{"formula": "MoP", "sg": "P-6m2", "case": "-2% uniaxial strain along [11-20]", "xc": "DFT-PBE", "remark": "without LO-TO splitting", "top optical phonon [cm⁻¹]": 403, "measured": "unstrained MoP (P-6m2): highest zone-centre phonon 409 cm⁻¹ (single crystal, Raman at room temperature)"}
{"formula": "MnIn2O4", "sg": "Fd-3m, #227", "case": "-0.75% isotropic strain within the (001) plane", "xc": "PET-OMat-S (machine-learned potential)", "remark": "without LO-TO splitting", "top optical phonon [cm⁻¹]": 556}
{"formula": "SrCdZnAs2", "sg": "P3m1", "case": "+2% biaxial strain in the (0001) plane", "xc": "DFT-PBEsol", "remark": "without LO-TO splitting", "top optical phonon [cm⁻¹]": 180}
{"formula": "MgGeP2", "sg": "I-42d", "xc": "DFT-PBE", "remark": "without LO-TO splitting", "top optical phonon [cm⁻¹]": 372}
{"formula": "YMg2", "sg": "P6/mmm, #191", "xc": "DFT-PBEsol", "remark": "without LO-TO splitting", "top optical phonon [cm⁻¹]": 256}
{"formula": "NaAlSi", "sg": "P4/nmm, #129", "case": "+1% isotropic strain within the (110) plane", "xc": "PET-OMat-S (machine-learned potential)", "remark": "without LO-TO splitting", "top optical phonon [cm⁻¹]": 372}
{"formula": "LiNa2H6", "sg": "P-62m", "xc": "PET-OMat-S (machine-learned potential)", "remark": "without LO-TO splitting", "top optical phonon [cm⁻¹]": 1944}
{"formula": "AlNi2Cu2", "sg": "R-3m, #166", "xc": "PET-OMat-S (machine-learned potential)", "remark": "without LO-TO splitting", "top optical phonon [cm⁻¹]": 368}
{"formula": "dimagnesium silicate", "sg": "P-3m1, #164", "case": "uniaxially strained by +1% along [0001]", "xc": "DFT-PBEsol", "remark": "without LO-TO splitting", "top optical phonon [cm⁻¹]": 944, "measured": "unstrained Mg2SiO4 (Fd-3m): highest zone-centre phonon 834 cm⁻¹ (Raman)"}
{"formula": "delafossite LaCuO2", "sg": "R-3m", "xc": "DFT-PBE", "remark": "without LO-TO splitting", "top optical phonon [cm⁻¹]": 621, "measured": "highest zone-centre phonon 652 cm⁻¹ (3-layer polytype, powder, Raman)"}
{"formula": "KLaTi2O6", "sg": "Amm2, #38", "case": "+1% isotropic strain within the (001) plane", "xc": "PET-OMAD-S (machine-learned potential)", "remark": "without LO-TO splitting", "top optical phonon [cm⁻¹]": 683}
{"formula": "3R-indium(II) selenide", "case": "uniaxially strained by +3% along [0001]", "xc": "PBE+D3(BJ)", "remark": "without LO-TO splitting", "top optical phonon [cm⁻¹]": 222, "measured": "unstrained InSe (gamma (layered), R3m): highest zone-centre phonon 227 cm⁻¹ (Raman)"}
{"formula": "In2GaN2Sb", "sg": "Imm2, #44", "xc": "PET-OMat-S (machine-learned potential)", "remark": "without LO-TO splitting", "top optical phonon [cm⁻¹]": 517}
{"formula": "O3-NaTiO2", "xc": "MACE-MPA-0 (machine-learned potential)", "remark": "without LO-TO splitting", "top optical phonon [cm⁻¹]": 534}
{"formula": "zinc-blende SnGe", "case": "at a pressure of 4.5 GPa", "xc": "GFN1-xTB (tight binding)", "remark": "without LO-TO splitting", "top optical phonon [cm⁻¹]": 253}
{"formula": "Zr2MoRu3Si3", "sg": "Amm2, #38", "xc": "PET-OMat-S (machine-learned potential)", "remark": "without LO-TO splitting", "top optical phonon [cm⁻¹]": 413}
{"formula": "LuZnTlC2", "sg": "P-4m2, #115", "xc": "SevenNet-0 (machine-learned potential)", "remark": "without LO-TO splitting", "top optical phonon [cm⁻¹]": 488}
{"formula": "zinc-blende gallium monophosphide", "xc": "DFT-r2SCAN", "remark": "without LO-TO splitting", "top optical phonon [cm⁻¹]": 362, "measured": "highest zone-centre phonon 367 cm⁻¹ (zinc blende, Raman spectroscopy)"}
{"formula": "Ni2Si", "sg": "Fm-3m", "xc": "DFT-PBE", "remark": "without LO-TO splitting", "top optical phonon [cm⁻¹]": 385}
{"formula": "Ir2RhAl3", "sg": "P4/mmm, #123", "xc": "DFT-PBE", "remark": "without LO-TO splitting", "top optical phonon [cm⁻¹]": 414}
{"formula": "In2GaAlO6", "sg": "R3", "xc": "PBE+D3", "remark": "without LO-TO splitting", "top optical phonon [cm⁻¹]": 641}
{"formula": "LiAg2Al", "sg": "P4/mmm", "case": "+1% biaxial strain in the (001) plane", "xc": "BLYP", "remark": "without LO-TO splitting", "top optical phonon [cm⁻¹]": 307}
{"formula": "CsCl-type nickel monoaluminide", "case": "uniaxially strained by -0.8% along [001]", "xc": "EAM (force field)", "remark": "without LO-TO splitting", "top optical phonon [cm⁻¹]": 324}
{"formula": "TlInSeTe", "sg": "Ima2, #46", "xc": "PET-OMAD-S (machine-learned potential)", "remark": "without LO-TO splitting", "top optical phonon [cm⁻¹]": 211}